Simulation summary

1. layered Li$_{2}$MnO$_{3}$ (C2/m, monoclinic), double counting: following, kelvin: 600: PBEsol+DMFT at 600 K, paramagnetic DMFT band gap in the paramagnetic phase 2.4 eV, largest long-lived local moment along one axis in paramagnetic DMFT 2.9 μB, maximum DMFT instantaneous local moment √⟨m_z²⟩ 3.15 μB [experiment: Li2MnO3 (C2/m): optical gap = 2.03 eV (roughly, at an unstated temperature, from the optical absorption edge)]